{"formula": "Tc₆Li₈O₂₅", "sg": "P1", "case": "treated as non-magnetic", "xc": "r²SCAN", "volume [Å³ per atom]": 12}
{"formula": "Sn₂InRbTe₆", "sg": "P1", "xc": "HSE06", "calculated least direct gap [eV]": 1.66}
{"formula": "Mn₄ThCa₂Si₄", "sg": "I4mm", "xc": "r²SCAN", "formation energy [eV per atom]": -0.5}
{"formula": "Rb2Si3Cl14", "sg": "P-42m", "xc": "r2SCAN+rVV10", "density [g/cm³]": 1.89, "energy above competing phases [meV/atom]": 66, "cohesive energy [eV/atom]": 3.42}
{"formula": "Ti2TaC2", "sg": "C2/m", "xc": "GGA-PBE", "formation energy [eV per atom]": -0.8}
{"formula": "NaCsS", "sg": "P4/nmm", "xc": "r2SCAN+rVV10", "shear modulus [GPa]": 12.6, "Young's modulus [GPa]": 32}
{"formula": "AgSrF4", "sg": "I4/mcm", "xc": "r²SCAN", "volume [Å³ per atom]": 15}
{"formula": "Re₃As₇", "sg": "Im3̄m", "xc": "r²SCAN", "formation energy [eV per atom]": -0.1, "observed": "formation enthalpy = -95.395 kJ/mol (single crystal, 298.15 K)"}
{"formula": "ScGeBO₅", "sg": "C2/c", "xc": "HSE06", "calculated least direct gap [eV]": 6.17}
{"formula": "BiNa₆Sb", "sg": "P4/nmm", "xc": "r2SCAN+rVV10", "shear modulus [GPa]": 13, "Young's modulus [GPa]": 33}
{"formula": "ReCs₂Cl₄F₂", "sg": "C2/m", "xc": "a test of r2SCAN+rVV10's magnetic order (no splitting calculated)", "mean altermagnetic splitting in HSE06 [eV]": 0.000}
{"formula": "La2ScMoO6", "sg": "R-3", "xc": "r²SCAN", "largest atomic moment [μB]": 1.56, "magnetisation [T]": 0.00, "lead of parallel spins over the best other order [meV per magnetic atom]": -14.6}
{"formula": "Sr3CrOsO7", "sg": "I4mm", "xc": "r²SCAN", "density [g/cm³]": 6.63, "cohesive energy [eV/atom]": 5.57, "states at Fermi level [per eV per atom]": 0.179}
{"formula": "BeRh₂CaB₂", "sg": "Cmmm", "xc": "GGA-PBE", "volume [Å³ per atom]": 12}
{"formula": "Rb2PtAu2", "sg": "Cmcm", "xc": "r²SCAN", "density [g/cm³]": 8.86, "cohesive energy [eV/atom]": 3.02, "states at Fermi level [per eV per atom]": 0.23}
{"formula": "ZnMgTl₂F₆", "sg": "P4/mmm", "xc": "the RPA on the volume (on PBEsol's orbitals)", "volume by the RPA [Å³ per atom]": 13.94}
{"formula": "SrFrSb", "sg": "Pnma", "xc": "HSE06", "calculated least direct gap [eV]": 1.94}
{"formula": "cubic Heusler InPt₂Lu", "case": "compare: structure", "xc": "RPBE", "volume in RPBE [Å³ per atom]": 19.60, "formation energy in RPBE [eV per atom]": -0.890}
{"formula": "Pd₄Mn₂MgSb", "sg": "P4/mmm", "xc": "r²SCAN", "volume [Å³ per atom]": 16}
{"formula": "L11 CuNi", "xc": "r²SCAN", "density [g/cm³]": 9.33, "energy above competing phases [meV/atom]": 39, "cohesive energy [eV/atom]": 4.23, "states at Fermi level [per eV per atom]": 0.58}
{"formula": "InPtGd", "sg": "Pnma", "xc": "r²SCAN", "density [g/cm³]": 11.67, "energy above competing phases [meV/atom]": 25, "cohesive energy [eV/atom]": 5.09, "states at Fermi level [per eV per atom]": 0.45}
{"formula": "Pd₂Rh₂CoSr", "sg": "Cmmm", "xc": "r²SCAN", "density [g/cm³]": 8.95, "cohesive energy [eV/atom]": 4.39, "states at Fermi level [per eV per atom]": 0.798}
{"formula": "BiU₃N", "sg": "Pm3̄m", "xc": "r²SCAN", "density [g/cm³]": 13.57, "cohesive energy [eV/atom]": 5.26, "states at Fermi level [per eV per atom]": 1.708}
{"formula": "Fe₃Zn₂O₆", "sg": "C2/m", "xc": "r2SCAN+U", "largest atomic moment [μB]": 3.96, "magnetisation [T]": 0.60, "lead of parallel spins over the best other order [meV per magnetic atom]": -65}
{"formula": "Pt₆GdNaB₂", "sg": "P6/mmm", "xc": "r²SCAN", "formation energy [eV per atom]": -0.7}
{"formula": "RbClO₃", "sg": "R3m", "xc": "rev-vdW-DF2", "density [g/cm³]": 3.27, "observed": "density = 3.19 g/cm³ (given as specific gravity)"}
{"formula": "Yb₃O₄Cl", "sg": "P4/mmm", "xc": "GGA-PBEsol", "energy to lift an f electron into the empty bands, in the Hubbard-I limit [eV]": 7.4}
{"formula": "CuMnP", "sg": "Pnma", "xc": "r2SCAN+rVV10", "largest atomic moment [μB]": 3.77, "magnetisation [T]": 0.00, "size of the spin polarisation at Fermi level [%]": 0.0, "lead of parallel spins over the best other order [meV per magnetic atom]": -303}
{"formula": "SnS", "sg": "Pm3̄m", "xc": "GGA-PBE", "calculated band gap [eV]": 0.0, "observed": "SnS (orthorhombic (GeS-type, Pnma)): band gap = 1.16 eV (single crystal, 20 K, x-polarised optical absorption)"}
{"formula": "Ba2CdPb", "sg": "Fm-3m", "xc": "r²SCAN", "net magnetic moment [μB per atom]": 0.0}
{"formula": "ZrCaTlF₇", "sg": "Cmcm", "xc": "G₀W₀@r2SCAN, before the exciton", "calculated band gap by G0W0, before the exciton [eV]": 8.85}
{"formula": "LiMnO2", "sg": "I41/a", "xc": "a study of an altermagnet's splitting in HSE06 (with r2SCAN+U's k-mesh correction)", "remark": "from a coarse k-mesh", "mean altermagnetic splitting in HSE06 [eV]": 0.179}